Computed values

Within r2SCAN, HoRu₂SiC (Cmcm) (remark: metallic, and in good metals electrons carry most of the heat) is found to have an electronic thermal conductivity by Wiedemann Franz at 300 K (PBEsol) of 20 W/(m K), a bulk over shear modulus of 2.39, a longitudinal sound speed of 5.83 km/s, a transverse sound speed of 3.02 km/s, a mean sound speed of 3.38 km/s, a Debye temperature of 410 K and a minimum lattice thermal conductivity of 1.1 W/(m K).
Within r2SCAN, NbWMo₂ (P4/mmm) (remark: metallic, and in good metals electrons carry most of the heat) is found to have an electronic thermal conductivity by Wiedemann Franz at 300 K of 180 W/(m K), a bulk over shear modulus of 2.23, a longitudinal sound speed of 5.89 km/s, a transverse sound speed of 3.12 km/s, a mean sound speed of 3.48 km/s, a Debye temperature of 410 K and a minimum lattice thermal conductivity of 1.1 W/(m K).
Sc₅Hf₃N₈ (R3̄m) was studied in r2SCAN (remark: metallic, and in good metals electrons carry most of the heat), where its electronic thermal conductivity by Wiedemann Franz at 300 K equals 72 W/(m K), its bulk over shear modulus equals 1.30, its longitudinal sound speed equals 7.78 km/s, its transverse sound speed equals 4.80 km/s, its mean sound speed equals 5.29 km/s, its Debye temperature equals 699 K and its minimum lattice thermal conductivity equals 1.9 W/(m K).
CaZn₂Al₂ (I4/mmm) was studied in r2SCAN (remark: metallic, and in good metals electrons carry most of the heat), where its electronic thermal conductivity by Wiedemann Franz at 300 K equals 85 W/(m K), its bulk over shear modulus equals 1.63, its longitudinal sound speed equals 5.64 km/s, its transverse sound speed equals 3.28 km/s, its mean sound speed equals 3.64 km/s, its Debye temperature equals 406 K and its minimum lattice thermal conductivity equals 0.95 W/(m K).
LaSn (Cmcm) was studied in r2SCAN (remark: metallic, and in good metals electrons carry most of the heat), where its electronic thermal conductivity by Wiedemann Franz at 300 K equals 12 W/(m K), its bulk over shear modulus equals 1.80, its longitudinal sound speed equals 3.95 km/s, its transverse sound speed equals 2.23 km/s, its mean sound speed equals 2.48 km/s, its Debye temperature equals 232 K and its minimum lattice thermal conductivity equals 0.46 W/(m K).
ZrCu₄Al (F4̄3m) was studied in r2SCAN (remark: metallic, and in good metals electrons carry most of the heat), where its electronic thermal conductivity by Wiedemann Franz at 300 K equals 20 W/(m K), its bulk over shear modulus equals 3.13, its longitudinal sound speed equals 5.33 km/s, its transverse sound speed equals 2.52 km/s, its mean sound speed equals 2.84 km/s, its Debye temperature equals 353 K and its minimum lattice thermal conductivity equals 1.0 W/(m K).
Within r2SCAN, ScPd₂Cu (P4/mmm) (remark: metallic, and in good metals electrons carry most of the heat) is found to have an electronic thermal conductivity by Wiedemann Franz at 300 K of 43 W/(m K), a bulk over shear modulus of 2.65, a longitudinal sound speed of 5.04 km/s, a transverse sound speed of 2.52 km/s, a mean sound speed of 2.83 km/s, a Debye temperature of 342 K and a minimum lattice thermal conductivity of 0.93 W/(m K).
Within r2SCAN, Ba₃Sc₂Cr₂As₂O₅ (I4/mmm) (remark: metallic, and in good metals electrons carry most of the heat) is found to have an electronic thermal conductivity by Wiedemann Franz at 300 K (PBEsol) of 2.6 W/(m K), a bulk over shear modulus of 1.85, a longitudinal sound speed of 5.16 km/s, a transverse sound speed of 2.89 km/s, a mean sound speed of 3.22 km/s, a Debye temperature of 366 K and a minimum lattice thermal conductivity of 0.89 W/(m K).
CaPdIn₂ (Cmcm) was studied in r2SCAN (remark: metallic, and in good metals electrons carry most of the heat), where its electronic thermal conductivity by Wiedemann Franz at 300 K equals 46 W/(m K), its bulk over shear modulus equals 2.26, its longitudinal sound speed equals 3.93 km/s, its transverse sound speed equals 2.07 km/s, its mean sound speed equals 2.32 km/s, its Debye temperature equals 244 K and its minimum lattice thermal conductivity equals 0.56 W/(m K).
Pd₆Ge₂Si (P6̄2m) was studied in r2SCAN (remark: metallic, and in good metals electrons carry most of the heat), where its electronic thermal conductivity by Wiedemann Franz at 300 K (PBEsol) equals 42 W/(m K), its bulk over shear modulus equals 3.37, its longitudinal sound speed equals 4.91 km/s, its transverse sound speed equals 2.26 km/s, its mean sound speed equals 2.55 km/s, its Debye temperature equals 310 K and its minimum lattice thermal conductivity equals 0.88 W/(m K).
Ta₄Nb₅ (P3̄m1) was studied in r2SCAN (remark: metallic, and in good metals electrons carry most of the heat), where its electronic thermal conductivity by Wiedemann Franz at 300 K equals 31 W/(m K), its bulk over shear modulus equals 3.89, its longitudinal sound speed equals 4.56 km/s, its transverse sound speed equals 2.00 km/s, its mean sound speed equals 2.25 km/s, its Debye temperature equals 256 K and its minimum lattice thermal conductivity equals 0.69 W/(m K).
LaRh₂Ga₂ (P4/nmm) was studied in r2SCAN (remark: metallic, and in good metals electrons carry most of the heat), where its electronic thermal conductivity by Wiedemann Franz at 300 K equals 10 W/(m K), its bulk over shear modulus equals 3.90, its longitudinal sound speed equals 4.44 km/s, its transverse sound speed equals 1.94 km/s, its mean sound speed equals 2.19 km/s, its Debye temperature equals 245 K and its minimum lattice thermal conductivity equals 0.65 W/(m K). Experimentally, LaRh2Ga2 (P4/nmm) has a Debye temperature of 220 K (polycrystal, calorimetric, relaxation calorimetry).
Within r2SCAN, Heusler Ni₂ZrIn (Fm3̄m) (remark: metallic, and in good metals electrons carry most of the heat) is found to have an electronic thermal conductivity by Wiedemann Franz at 300 K of 16 W/(m K), a bulk over shear modulus of 2.62, a longitudinal sound speed of 5.16 km/s, a transverse sound speed of 2.60 km/s, a mean sound speed of 2.91 km/s, a Debye temperature of 349 K and a minimum lattice thermal conductivity of 0.93 W/(m K).
Within r2SCAN, SrMgAu₂Ga₂ (P3̄m1) (remark: metallic, and in good metals electrons carry most of the heat) is found to have an electronic thermal conductivity by Wiedemann Franz at 300 K of 53 W/(m K), a bulk over shear modulus of 2.07, a longitudinal sound speed of 3.73 km/s, a transverse sound speed of 2.02 km/s, a mean sound speed of 2.26 km/s, a Debye temperature of 242 K and a minimum lattice thermal conductivity of 0.56 W/(m K).
La₂PtAuZn₄ (Amm2) was studied in r2SCAN (remark: metallic, and in good metals electrons carry most of the heat), where its electronic thermal conductivity by Wiedemann Franz at 300 K equals 15 W/(m K), its bulk over shear modulus equals 3.11, its longitudinal sound speed equals 3.55 km/s, its transverse sound speed equals 1.68 km/s, its mean sound speed equals 1.89 km/s, its Debye temperature equals 207 K and its minimum lattice thermal conductivity equals 0.52 W/(m K).
TiNb₂C₂ (C2/c) was studied in r2SCAN (remark: metallic, and in good metals electrons carry most of the heat), where its electronic thermal conductivity by Wiedemann Franz at 300 K equals 13 W/(m K), its bulk over shear modulus equals 2.11, its longitudinal sound speed equals 7.19 km/s, its transverse sound speed equals 3.88 km/s, its mean sound speed equals 4.33 km/s, its Debye temperature equals 550 K and its minimum lattice thermal conductivity equals 1.5 W/(m K).